Calculated properties

pyrite-type RuO₂ / PBE+D3 / spin magnetic moment of Ru: 0.00 μ_B
rock-salt ZrC (Fm-3m) / r2SCAN+D3 / volume per atom: 13 Å^3/atom; vs experiment: volume = 12.98 Å³/atom (298 K, diffraction)
pyrochlore-type Zr₂La₂O₇ / r2SCAN / polycrystalline shear modulus G: 89.4 GPa / orientation-averaged Poisson's ratio: 0.275 / elastic tensor component C11: 281 GPa / elastic tensor component C12: 113 GPa / elastic tensor component C13: 113 GPa / elastic tensor component C33: 281 GPa; vs experiment: shear modulus = 94.2 GPa (pyrochlore, ceramic, 298 K, fully dense value, ultrasonic pulse-echo), Poisson's ratio = 0.268 (pyrochlore, 298 K, ultrasonic pulse-echo)
InNaSe₂ (R3̄m, no. 166) / r2SCAN / cell parameter a: 3.992 Å / c: 20.864 Å; vs experiment: a = 3.972, c = 20.89 Å (CsCl2I type)
Pt₃Ho (Pm3̄m, no. 221) / r2SCAN0 / volume per atom: 17 Å^3/atom; vs experiment: volume = 16.78 Å³/atom (diffraction)
karrooite (MgTi2O5) (Cmcm) / HSE06+D3 / elastic tensor component C33: 288 GPa / elastic tensor component C44: 88.7 GPa / elastic tensor component C66: 56.2 GPa
antifluorite PbMg₂, at the r2SCAN geometry / QSGW with the vertex / computed band-gap energy: 0.1 eV
cadmoindite (In₂CdS₄) / HSE06+D3 / cell parameter a: 10.775 Å; vs experiment: a = 10.797 Å (spinel)